First-principles data

At the PET-OMat-S (machine-learned potential) level, TiVMnNi (P4mm) shows a shear modulus (VRH average) of 56.67 GPa, a VRH-averaged elastic modulus E of 153.8 GPa, an elastic modulus C11 of 272.4 GPa, an elastic modulus C12 of 128.8 GPa, an elastic modulus C13 of 147.1 GPa and an elastic modulus C33 of 226.4 GPa.

At the PBEsol level, NiPt (R-3m) (pressure: 1.5 GPa) shows a density of states within about 0.2 eV of the Fermi energy of 1.477 states/eV per atom, an avg. Fermi velocity vF of 3.336 10⁵ m/s, a degree of spin polarisation around EF of -62.84 % and a largest local spin magnetic moment μ_spin of 0.783 μ_B. As measured, Ni0.5Pt0.5 (alloy, Fm-3m) at ambient pressure has an ordered moment of 0.28 μB (for Ni, magnetic diffuse neutron scattering).

At the PBEsol level, Pb4GeSeTe4 (R3m) (-1.6% biaxial strain in the (0001) plane) shows a unit-cell parameter a of 4.348 Å, a cell parameter along the c axis of 55.61 Å, a mass per unit volume of 8.155 g/cm3, an average nearest-neighbor distance ⟨dNN⟩ of 3.058 Å, a shortest bond length from Se to its first coordination sphere of 2.926 Å and a d_max from Se to its first coordination shell of 2.992 Å.

At the HSE06@PBE level, CdZnS2 (P3m1) (in the CdZnSe2 lattice) shows a theoretical minimum direct band gap of 2.010 eV.